Calculated properties

Compound, Symmetry, Case, Method, Remark, Result, experimental value
MnNi4Ga3, R-3m, -, GGA-PBEsol, -, mean density of states in a window of roughly ±0.2 eV centred on E_F 0.535 states/eV per atom; spin polarization P close to the Fermi level -21.13 %; isotropic shear modulus μ (Hill approximation) 48.56 GPa; Young's modulus (Voigt–Reuss–Hill average) 133.4 GPa; second-order elastic constant C11 285.9 GPa; second-order elastic constant C12 135.2 GPa, -
tetragonal La₂RuAgC, "P4/mmm, #123", -, HISS, -, mean density of states in a window of roughly ±0.2 eV centred on E_F 0.394 states/eV per atom, -
tetragonal Sc₃Pd₂Ni, "P4/mmm, #123", uniaxial strain ε = -3% along [110], GGA-PBEsol, -, mean density of states in a window of roughly ±0.2 eV centred on E_F 0.639 states/eV per atom; uniaxial stress (tension positive) -3.699 GPa, -
tetragonal BaSr₂Mg, "P4mm, #99", -, HSE, -, mean density of states in a window of roughly ±0.2 eV centred on E_F 1.111 states/eV per atom; average band velocity magnitude at E_F 2.167 10⁵ m/s, -
trigonal AuAs, "P3̄m1, #164", at the lattice parameters of PtAs, rMS-RPBEl, -, mean density of states in a window of roughly ±0.2 eV centred on E_F 0.354 states/eV per atom; average band velocity magnitude at E_F 8.875 10⁵ m/s, -
hexagonal Pt₃Sn, "P6₃/mmc, #194", -, WC, -, mean density of states in a window of roughly ±0.2 eV centred on E_F 0.572 states/eV per atom, -
rhombohedral Ga₄P₃As, "R3̄m, #166", at the lattice parameters of In₄P₃As, optB88-vdW, -, mean density of states in a window of roughly ±0.2 eV centred on E_F 0.515 states/eV per atom, -
MgLa2, Cmcm, -0.5% biaxial strain in the (001) plane, GGA-PBEsol, -, mean density of states in a window of roughly ±0.2 eV centred on E_F 1.088 states/eV per atom; E(ε) − E(0) 0.278 meV per atom; mean biaxial stress (tension positive) -0.323 GPa, -
hexagonal ZrP, "P6₃/mmc, #194", -, r²SCAN, -, mean density of states in a window of roughly ±0.2 eV centred on E_F 0.295 states/eV per atom, -
trigonal Rh₃Zn₂Sb, "P3̄m1, #164", -, HSE12s+SOC, -, mean density of states in a window of roughly ±0.2 eV centred on E_F 0.343 states/eV per atom, -
cubic LiCu₂Si, "Fm3̄m, #225", 10 GPa, WC, -, mean density of states in a window of roughly ±0.2 eV centred on E_F 0.209 states/eV per atom; average band velocity magnitude at E_F 11.02 10⁵ m/s, -
hexagonal TiAs, "P6₃/mmc, #194", 2.5 GPa, HSE, -, mean density of states in a window of roughly ±0.2 eV centred on E_F 0.306 states/eV per atom, -
hexagonal ScAuGe, "P6₃mc, #186", uniaxial strain ε = -1% along [112̄0], GGA-PBEsol, -, mean density of states in a window of roughly ±0.2 eV centred on E_F 0.313 states/eV per atom; E(ε) − E(0) 0.713 meV per atom; uniaxial stress (tension positive) -1.241 GPa, -
tetragonal Tl₄SbAsBi₂, "I4̄, #82", -, GGA-PBEsol, -, mean density of states in a window of roughly ±0.2 eV centred on E_F 0.184 states/eV per atom, -
hexagonal Pt₂Zn₄AlSi, "P6̄m2, #187", -, TASK, -, mean density of states in a window of roughly ±0.2 eV centred on E_F 0.127 states/eV per atom, -
tetragonal CaMgAu₂, "P4/mmm, #123", +1.2% [100]/[001] shear strain, MGGAC, -, mean density of states in a window of roughly ±0.2 eV centred on E_F 0.377 states/eV per atom; average band velocity magnitude at E_F 8.592 10⁵ m/s, -
orthorhombic CrAu₅, "Cmmm, #65", at the lattice parameters of WAu₅, r²SCAN, -, mean density of states in a window of roughly ±0.2 eV centred on E_F 0.314 states/eV per atom; spin polarization P close to the Fermi level 2.74 %; highest spin moment of any atom 3.928 μ_B, -
cubic TiNiCuAl, "F4̄3m, #216", "biaxial ε_∥ = -1%, (001) plane", DFT-LDA, -, mean density of states in a window of roughly ±0.2 eV centred on E_F 0.515 states/eV per atom; average band velocity magnitude at E_F 3.115 10⁵ m/s, -
orthorhombic Pb₃Ge₅, "Amm2, #38", -, SCAN, -, mean density of states in a window of roughly ±0.2 eV centred on E_F 0.180 states/eV per atom, -
Rh3Sn, I4/mmm, "-3% biaxial strain in the (100) plane, other dimensions held", rMS-RPBEl, -, mean density of states in a window of roughly ±0.2 eV centred on E_F 1.171 states/eV per atom; average band velocity magnitude at E_F 2.272 10⁵ m/s, -
tetragonal Al₈In, "I4/mmm, #139", -, WC, doubtful, mean density of states in a window of roughly ±0.2 eV centred on E_F 0.386 states/eV per atom, -
tetragonal TiPd₂, "I4/mmm, #139", -, GGA-PBEsol, -, mean density of states in a window of roughly ±0.2 eV centred on E_F 0.708 states/eV per atom; average band velocity magnitude at E_F 3.173 10⁵ m/s, -
tetragonal Ni₅SbTe₂, "I4/mmm, #139", -, rVV10+SOC, -, mean density of states in a window of roughly ±0.2 eV centred on E_F 0.782 states/eV per atom, -
trigonal BaMn₂P₂, "P3̄m1, #164", -, r²SCAN, doubtful: it relaxed to a cell whose proportions differ from the given one's by over 8%, mean density of states in a window of roughly ±0.2 eV centred on E_F 0.266 states/eV per atom; spin polarization P close to the Fermi level -11.22 %; highest spin moment of any atom 4.375 μ_B, "BaMn2P2 (ThCr2Si2-type tetragonal, I4/mmm): ordered moment 4.2 μB (powder, for Mn, neutron diffraction)"